Benchmark for Tl2Ta2(HP5O16)(PO4)2 (P21/m)

### Volume
| source | value | notes |
|---|---|---|
| DFT (r2SCAN) | 14.32 Å³/atom | calculated |
| experiment | 14.17 Å³/atom | diffraction |